First-principles data

Formula  Symmetry  System  Method  Remark  Result  experimental value
InGa₃P₃Sb  No. 160  -  DFT (r2SCAN)  without LO-TO splitting  highest Γ-point phonon frequency 365 cm-1  -
MoO3  P63  -2.4% biaxial strain in the (10-10) plane  B1WC  -  theoretical minimum vertical band gap 3.713 eV  MoO3 (orthorhombic alpha-MoO3, Pnma): smallest direct gap = 3.2 eV (nanostructure, diffuse reflectance spectroscopy)
Ag2CuGaF6  C2/m  -  DFT (r2SCAN)  without LO-TO splitting  highest Γ-point phonon frequency 577 cm-1  -
magnesium selenide  No. 160  [1-100] axis strained uniaxially by +2%  SCAN+rVV10  -  strain-induced change in total energy 1.527 meV atom⁻¹; uniaxial stress (+ tensile, − compressive) 1.000 GPa  -
Sr-Al-Y compound SrAl₂Y  No. 225  -  DFT (r2SCAN)  -  E_form -0.2 eV per atom  -
potassium lutetium iron oxide KLu₂FeO₆  No. 148  -  DFT-PBEsol  -  E_form -2.3 eV per atom  -
SrCaPt₂Ge₂Si₄  No. 38  -  hybrid DFT (HSE06)  -  B_0 103 GPa  -
In₄GaP₃As₂  No. 160  +3% strain along [11-20], no Poisson relaxation  hybrid DFT (HSE06)  -  theoretical VBM–CBM gap 0.5 eV  -
delafossite YCuO2  R-3m  -  DFT (r2SCAN)  without LO-TO splitting  highest Γ-point phonon frequency 679 cm-1  -
stannous bromide  No. 12  [100] axis strained uniaxially by -0.75%  DFT (LDA)  without LO-TO splitting  highest Γ-point phonon frequency 160 cm-1  -
MnBeZn2O4  I-42m  -2.4% uniaxial strain along [110], other dimensions held  hybrid DFT (HSE06)  -  largest on-site spin moment 4.227 μB; strain-induced change in total energy 4.849 meV atom⁻¹; uniaxial stress (+ tensile, − compressive) -6.109 GPa  -
Y₆P₃TeS₂  No. 12  -  DFT-PBEsol  -  minimum optical phonon frequency ω_min at the Γ point (imaginary modes negative) 93.69 cm-1  -
RbTaOI₂Br₂  No. 5  -  DFT (LDA)  doubtful  mixing enthalpy with respect to C2 RbTaOBr₄ and C2 RbTaOI₄ 1.745 meV atom⁻¹  -
La-Y-Pt-Rh compound LaYPtRh  No. 38  -  optPBE-vdW  -  E_form -1.1 eV per atom  -
Zn₂Cd₂SeS₂Te  No. 8  -  DFT (r2SCAN)  -  E_form -0.7 eV per atom  -
LiAgTa2Se6  R3  -  mTASK  -  theoretical minimum vertical band gap 1.232 eV  -
CaTaVO6  Cm  -  hybrid DFT (HSE06)  -  volume per atom 13 Å3/atom  -
CuAl4  R-3m  -  DFT (LDA)  -  volume per atom 15 Å3/atom  -
zirconium gallium selenide ZrGaSe  No. 129  -  DFT (LDA)  -  average DOS within approximately ±0.2 eV of the Fermi level 0.496 states/eV per atom  -
scandium tin nitride Sc₂SnN₃  No. 71  -  PET-OMAD-S (machine-learned potential)  -  G_VRH 95.15 GPa; VRH Young's modulus 239.2 GPa; Poisson's ratio ν_H in the Hill approximation 0.257; longitudinal acoustic velocity (polycrystalline average) 7.119 km s⁻¹; polycrystalline shear wave velocity 4.072 km s⁻¹; Debye temperature from elastic constants 586.9 K  -
Cd4ZnSTe4  R3m  -  AM05+U  -  theoretical minimum vertical band gap 0.335 eV  -
V-Rh compound VRh  No. 65  [001] axis strained uniaxially by +1.6%  DFT-PBEsol  -  average DOS within approximately ±0.2 eV of the Fermi level 0.822 states/eV per atom; avg. Fermi velocity v_F 2.611 10⁵ m/s; strain-induced change in total energy 3.394 meV atom⁻¹; uniaxial stress (+ tensile, − compressive) 5.102 GPa  -
Sb₃AsS₂Se₄  No. 8  -  PET-OMat-S+D3(BJ) (machine-learned potential)  -  G_VRH 19.22 GPa; VRH Young's modulus 48.69 GPa; ω_max(Γ) of the simulation cell 238.1 cm-1; Poisson's ratio ν_H in the Hill approximation 0.267  -
lutetium monosilicide  No. 63  -  LAK  -  average DOS within approximately ±0.2 eV of the Fermi level 0.395 states/eV per atom  -
CsRbIn2I4  C2  -  DFT (LDA)  doubtful  mixing enthalpy with respect to C2/c CsInI₂ and C2/c RbInI₂ 5.923 meV atom⁻¹  -
InAl₃Sb₂As₂  No. 8  (010)-plane biaxial strain: +0.8%  r2SCAN+D4  -  strain-induced change in total energy 1.367 meV atom⁻¹; mean in-plane stress (negative in compression) 1.004 GPa  -
Zr4GaC2P  P-6m2  -  PET-OMAD-S (machine-learned potential)  -  G_VRH 92.18 GPa; VRH Young's modulus 226.8 GPa; elastic constant C11 252.3 GPa; elastic constant C12 88.64 GPa; elastic constant C13 83.84 GPa; elastic constant C33 245.4 GPa  -
titanium germanide Ti₂Ge  No. 129  -  PET-MAD-S 1.6 (machine-learned potential)  -  E_form -0.6 eV per atom  -
Ta5V  P4/mmm  -3% uniaxial strain along [110]  DFT (r2SCAN)  -  average DOS within approximately ±0.2 eV of the Fermi level 1.406 states/eV per atom; strain-induced change in total energy 7.587 meV atom⁻¹; uniaxial stress (+ tensile, − compressive) -4.646 GPa  -
La-Au-Zn compound LaAu₂Zn₂  No. 139  [001] axis strained uniaxially by +0.5%  r2SCAN+SOC  -  average DOS within approximately ±0.2 eV of the Fermi level 0.568 states/eV per atom  -
Ga₂S₂Te  No. 109  [100] axis strained uniaxially by -3%  hybrid DFT (HSE06)  -  theoretical minimum vertical band gap 2.988 eV  -
barium calcium cadmium sulfide BaCaCdS₃  No. 63  -  DFT-PBEsol  without LO-TO splitting  highest Γ-point phonon frequency 304 cm-1  -